First-principles data

SnTaBa2O6 (P4/mmm) (m/n superlattice, m = 1, n = 1) was studied in DFT (PBEsol) (remark: doubtful), where its DOS within ~0.4 eV of EF equals 0.132 states/eV per atom.
Within r2SCAN meta-GGA, strontium digallide (I4_1/amd) is found to have a DOS within ~0.4 eV of EF of 0.515 states/eV per atom.
ordered Ba0.5Sr0.5PtAl (Pmm2) (m/n superlattice, m = 1, n = 1) was studied in DFT (PBE), where its DOS within ~0.4 eV of EF equals 0.676 states/eV per atom.
Within DFT-LDA, GaLi4BSb2 (R-3m) (m/n superlattice, m = 2, n = 2) is found to have a DOS within ~0.4 eV of EF of 0.221 states/eV per atom.
Within revPBE, TiZrN (Pmn2_1) is found to have a DOS within ~0.4 eV of EF of 0.541 states/eV per atom.
Within DFT (PBEsol), MoGeSi (I4mm) is found to have a DOS within ~0.4 eV of EF of 0.170 states/eV per atom.
CoRhNi2Cu2 (P3m1) (2 + 2 superlattice) was studied in DFT (PBEsol), where its DOS within ~0.4 eV of EF equals 1.147 states/eV per atom, its spin polarization ratio near the Fermi energy equals -44.63 % and its maximum site-projected spin moment equals 1.622 μB.
ordered Sn0.5Si0.25Ge0.25 (P2/c) (m/n superlattice, m = 2, n = 2) was studied in SCAN, where its DOS within ~0.4 eV of EF equals 0.181 states/eV per atom.
Within DFT (PBE), MgAgY (P6_3/mmc) is found to have a DOS within ~0.4 eV of EF of 0.791 states/eV per atom.
VTi2ZrSi2Ge2 (Pmm2) (m/n superlattice, m = 1, n = 1) was studied in DFT (PBEsol), where its DOS within ~0.4 eV of EF equals 0.628 states/eV per atom.
Within PBE+D3, InGaNAs (Pmm2) is found to have a DOS within ~0.4 eV of EF of 0.220 states/eV per atom.
Within LAK, HfGeSi (F222) is found to have a DOS within ~0.4 eV of EF of 0.287 states/eV per atom.
Nb2GaC MAX phase (P63/mmc) was studied in AM05, where its DOS within ~0.4 eV of EF equals 0.418 states/eV per atom.
Within DFT (PBEsol), Mo2WTaAs4 (Pmm2) is found to have a DOS within ~0.4 eV of EF of 0.507 states/eV per atom.
Within DFT (PBEsol), CoFeB2 (Pmn2_1) is found to have a DOS within ~0.4 eV of EF of 0.687 states/eV per atom, a spin polarization ratio near the Fermi energy of -48.87 % and a maximum site-projected spin moment of 1.210 μB.
Within r2SCAN+D3(BJ), CuBa2O2Te (P4/mmm) is found to have a DOS within ~0.4 eV of EF of 0.300 states/eV per atom.
Ni4PtCuFe2 (P2/m) (m/n superlattice, m = 2, n = 2) was studied in DFT (PBE), where its DOS within ~0.4 eV of EF equals 1.066 states/eV per atom, its spin polarization ratio near the Fermi energy equals -61.12 % and its maximum site-projected spin moment equals 2.841 μB.
Within rSCAN, NbVTaCN2 (Amm2) (m/n superlattice, m = 1, n = 1) is found to have a DOS within ~0.4 eV of EF of 0.287 states/eV per atom.
SnBiPtPd (P3m1) (m/n superlattice, m = 1, n = 1) was studied in DFT (PBEsol), where its DOS within ~0.4 eV of EF equals 0.428 states/eV per atom.
ordered Sn0.25Si0.25Ge0.5 (P3m1) was studied in SCAN, where its DOS within ~0.4 eV of EF equals 0.062 states/eV per atom.
RuFe2 (Fmmm) was studied in PW91, where its DOS within ~0.4 eV of EF equals 1.113 states/eV per atom, its spin polarization ratio near the Fermi energy equals 8.33 % and its maximum site-projected spin moment equals 2.564 μB.
Within DFT-LDA, VSiC2 (P6_3mc) is found to have a DOS within ~0.4 eV of EF of 0.556 states/eV per atom.
TiSiGe2 (P-4m2) (m/n superlattice, m = 2, n = 2) was studied in DFT-LDA, where its DOS within ~0.4 eV of EF equals 0.507 states/eV per atom.
W2ReMoSe8 (P-6m2) (1 + 1 superlattice) was studied in PBE+D3(BJ), where its DOS within ~0.4 eV of EF equals 0.253 states/eV per atom, its spin polarization ratio near the Fermi energy equals 12.29 % and its maximum site-projected spin moment equals 0.278 μB.
Within DFT (PBE), fcc cobalt is found to have a DOS within ~0.4 eV of EF of 1.141 states/eV per atom, a spin polarization ratio near the Fermi energy of -69.38 %, a maximum site-projected spin moment of 1.680 μB, a ħω_p (directional average) of 7.444 eV and a directionally averaged resistivity–mean free path product of 4.577 10⁻¹⁶ Ω m². Experimentally, Co (P63/mmc) has a plasma energy of 3.97 eV (Drude fit by eye to infrared optical constants) and a product of resistivity and mean free path of 12.2 10⁻¹⁶ Ω m² (film, by Fuchs' model, Fuchs-Sondheimer fit of resistivity against thickness). Experimentally, Co (cubic close-packed (fcc), nanocrystalline, Fm-3m) has an ordered moment of 1.8 μB (film, 21.6 nm, for Co, 300 K, SQUID magnetometry).
Within RPBE, NiCoFe2Be2Si2 (P-4m2) (m/n superlattice, m = 1, n = 1) is found to have a DOS within ~0.4 eV of EF of 0.331 states/eV per atom.
Within DFT (PBEsol), ordered PbGe0.5Sn0.5 (P3m1) is found to have a DOS within ~0.4 eV of EF of 0.295 states/eV per atom.
FeZnLi4O4 (P-3m1) (m/n superlattice, m = 1, n = 1) was studied in DFT-LDA, where its DOS within ~0.4 eV of EF equals 0.179 states/eV per atom, its spin polarization ratio near the Fermi energy equals -99.99 % and its maximum site-projected spin moment equals 3.381 μB.
La2SbO2 (I4/mmm) was studied in MS2 (remark: doubtful), where its DOS within ~0.4 eV of EF equals 0.175 states/eV per atom.
CuPt-ordered InAs0.5Sb0.5 (R3m) was studied in WC, where its DOS within ~0.4 eV of EF equals 0.079 states/eV per atom.
MoHfCN (P3m1) (m/n superlattice, m = 1, n = 1) was studied in optB88-vdW, where its DOS within ~0.4 eV of EF equals 0.678 states/eV per atom.
Within DFT (PBEsol), face-centered cubic platinum is found to have a DOS within ~0.4 eV of EF of 1.488 states/eV per atom.